Within PET-OMat-S (machine-learned potential), Ag$_2$HgSnS$_2$Se$_2$ (Cm) is found to have a cell volume per atom of 27.2 Å³ per atom.

Cd$_3$ZnS$_4$ (R$\bar{3}$m) (8 GPa) was studied in r2SCAN, where its cell volume per atom equals 17.9 Å³ per atom.

NiIr5 (Cmmm) (+2% biaxial strain in the (001) plane) was studied in r2SCAN, where its cell volume per atom equals 14.1 Å³ per atom.

Within MS1, ScSF (P6$_3$/mmc) is found to have a cell volume per atom of 14.8 Å³ per atom.

CsBaBi (P4/nmm) (at 3 GPa) was studied in SG4, where its cell volume per atom equals 44.0 Å³ per atom.

SrCdF4 (I41/a) was studied in SevenNet-l3i5 (machine-learned potential), where its cell volume per atom equals 15.7 Å³ per atom.

Within MACE-MPA-0 (machine-learned potential), CaSiSe$_3$ (Pm$\bar{3}$m) is found to have a cell volume per atom of 23.9 Å³ per atom.

Ru$_4$Fe$_2$NiAl$_7$ (C2/m) was studied in PBEsol, where its cell volume per atom equals 12.6 Å³ per atom.

Nb$_2$CSe$_2$ (R$\bar{3}$m) ((0001)-plane biaxial strain: -2%) was studied in rev-vdW-DF2, where its cell volume per atom equals 16.9 Å³ per atom.

CdMoN2 (P63mc) (-1% uniaxial strain along [0001]) was studied in r2SCAN, where its cell volume per atom equals 11.9 Å³ per atom.

Pd$_5$Al$_3$ (Cmmm) was studied in PET-OMat-S (machine-learned potential), where its cell volume per atom equals 14.7 Å³ per atom.

Li$_3$MgW$_2$Pd$_{18}$ (I4mm) was studied in r2SCAN, where its cell volume per atom equals 14.7 Å³ per atom.

Si$_3$GeC$_4$ (Amm2) (3 GPa) was studied in vdW-DF3-opt2, where its cell volume per atom equals 11.2 Å³ per atom.

Zn$_4$O$_3$S (I$\bar{4}$2m) was studied in PBEsol, where its cell volume per atom equals 13.4 Å³ per atom.

ZnSe (zinc(II) selenide) (R3m) ((0001)-plane biaxial strain: +0.5%) was studied in PET-OMat-S (machine-learned potential), where its cell volume per atom equals 23.8 Å³ per atom. As measured, unstrained ZnSe (F-43m) has a volume of 22.76 Å³/atom (diffraction).

Within PBEsol, SrAl2HfO6 (R32) is found to have a cell volume per atom of 10.2 Å³ per atom.

Within PET-MAD-S 1.6 (machine-learned potential), CoVO$_4$ (Cmmm) ((100)-plane biaxial strain: +1%) is found to have a cell volume per atom of 9.2 Å³ per atom.

KHgCl$_3$ (Pm$\bar{3}$m) was studied in PBEsol, where its cell volume per atom equals 28.5 Å³ per atom.

Within PBEsol+U, hcp La (P63/mmc) is found to have a cell volume per atom of 34.5 Å³ per atom. As measured, La (Fm-3m) has a volume of 37.13 Å³/atom (diffraction).

Hf2TaNiSi4 (Pmm2) was studied in PBEsol, where its cell volume per atom equals 15.3 Å³ per atom.

Within r2SCAN, B$_5$AlN$_4$P$_2$ (R3) ((0001)-plane biaxial strain: +0.5%) is found to have a cell volume per atom of 9.0 Å³ per atom.

NbW$_4$PtAl$_2$ (Pm) was studied in PBEsol, where its cell volume per atom equals 15.5 Å³ per atom.

Within r²SCAN+rVV10, Au$_4$MnTe$_4$ (I$\bar{4}$2m) is found to have a cell volume per atom of 27.0 Å³ per atom.

Al7P2As3Sb2 (R3m) was studied in GFN1-xTB (tight binding), where its cell volume per atom equals 22.5 Å³ per atom.